Simulation summary

α-Sn by PBEsol -> atomic volume 34.9 Å³/atom; vs lab value: volume = 34.19 Å³/atom (diffraction)
Ca-Eu-Bi compound Ca3EuBi16 [Imm2, no. 44] by PBE+U -> atomic volume 32.2 Å³/atom
Ag-Cu compound Ag2Cu3 [I4/mmm, no. 139] by PET-MAD-S 1.6 (machine-learned potential) -> atomic volume 13.8 Å³/atom
Co3Pt2Fe3 [R-3m] by MACE-MPA-0 (machine-learned potential) -> atomic volume 13.0 Å³/atom
Tl2ZnF4 [I4/mmm], -1% biaxial strain in the (001) plane by r2SCAN -> atomic volume 16.5 Å³/atom
cesium nickel hydride (Cs2NiH5) [P4/mmm, no. 123] by HISS -> atomic volume 18.9 Å³/atom
In-Bi compound InBi [P4/nmm, no. 129], +2.4% (110) biaxial strain by LDA -> atomic volume 30.0 Å³/atom; vs lab value: unstrained InBi (P4/nmm): volume = 29.88 Å³/atom (diffraction)
indium aluminum phosphide (In2AlP3) [C2/m, no. 12], +2.25% (001) biaxial strain by WC -> atomic volume 19.8 Å³/atom
magnesium dysprosium sulfide (MgDy2S3) [P-3m1, no. 164] by PET-OMat-S (machine-learned potential) -> atomic volume 20.1 Å³/atom
rutile MgF2 [P4_2/mnm, no. 136], +3% (110) biaxial strain by CHGNet 0.3.0 (machine-learned potential) -> atomic volume 11.9 Å³/atom; vs lab value: unstrained MgF2 (P42/mnm): volume = 10.88 Å³/atom (diffraction)
Pd10SeS7 [P1, no. 1], uniaxial strain ε = -1% along [010] by r2SCAN -> atomic volume 17.1 Å³/atom
Ta3TiV2Pt2 [I4mm] by HSE06 -> atomic volume 15.8 Å³/atom